Simulation summary

Task: estimate the GGA-PBEsol result for LuYOsMg (F-43m, No. 216).
Answer: E_form -0.16 eV atom⁻¹

Task: estimate the PBEsol+D3(BJ) result for AuO₂F₆ (P-1, No. 2) (-2% uniaxial strain along [100]) (remark: doubtful: the average over energy may be far from the value at the Fermi level itself, and can even change the other way).
Answer: density of states within about 0.2 eV of the Fermi energy 0.910 states/eV per atom

Task: estimate the SevenNet-l3i5 (machine-learned potential) result for ZnO (P4/nmm, No. 129) (remark: doubtful: it includes the strain energy of another functional's geometry).
Answer: E_form -1.06 eV atom⁻¹
As measured, ZnO (zincite, P63mc) has a formation enthalpy of -348 kJ/mol (298 K).

Task: estimate the r²SCAN result for C14 TaMn₂ (+1.6% biaxial strain in the (0001) plane).
Answer: cell volume per atom 13.1 Å³ per atom
Experiment gives unstrained TaMn2 (P63/mmc) a volume of 13.26 Å³/atom (diffraction).

Q: What does GGA-PBE give for NdCr4C4 (P42/nmc)?
A: The unit-cell edge length a is 4.963 Å and the c-axis lattice parameter is 7.370 Å.

Q: What does HSE06@PBE give for WMoSe4 (P-3m1)?
A: The calculated minimum vertical band gap is 1.915 eV.
Experimentally, WMoSe4 (alloy, P63/mmc) has a smallest direct gap of 1.56 eV (optical absorption at room temperature).

Q: What does PET-OMat-S (machine-learned potential) give for a 2D sheet of WS₂ (remark: without LO-TO splitting)?
A: The highest Γ-point phonon frequency is 425 cm⁻¹.

Q: What does r²SCAN give for TiC2O6 (C222)?
A: The cell volume per atom is 11.3 Å³ per atom.

Q: What does revPBE give for Ba₃HfSn₂O₉ (Cmmm, No. 65) (remark: doubtful: it includes the strain energy of another functional's geometry)?
A: The E_form is -2.39 eV atom⁻¹.

Task: estimate the PBE+D3(BJ) result for CsLuS₂O₈ (C2/m, No. 12) (+0.5% biaxial strain in the (100) plane).
Answer: cell volume per atom 18.5 Å³ per atom

Q: What does mBJ give for MnPS₃ (C2/m, No. 12) (-4.5% uniaxial strain along [100])?
A: The magnetic moment per atom is 0.00 μ_B/atom.

Task: estimate the rVV10 result for Co₂Au₃In₃ (P3m1, No. 156) (+3% uniaxial strain along [0001], other dimensions held).
Answer: magnetic moment per atom 0.38 μ_B/atom

Q: What does GGA-PBE give for Y₂TaNbO₈ (Pnc2, No. 30)?
A: The calculated band-gap energy is 3.07 eV.

Q: What does r²SCAN give for HfZr₂TiO₈ (P2, No. 3) (+1.5% shear strain between [010] and [001]) (remark: doubtful)?
A: The hole effective mass (harmonic mean over directions) is 2.928 m_e.

Q: What does revTPSS give for La₂YLuO₆ (P3m1, No. 156) (remark: doubtful: it includes the strain energy of another functional's geometry)?
A: The E_form is -3.47 eV atom⁻¹.

Task: estimate the bond-order (force field) result for ZnCdTe₂ (P-4m2, No. 115) (+3.6% biaxial strain in the (001) plane).
Answer: lowest zone-center optical phonon frequency (negative if imaginary) 91.64 cm⁻¹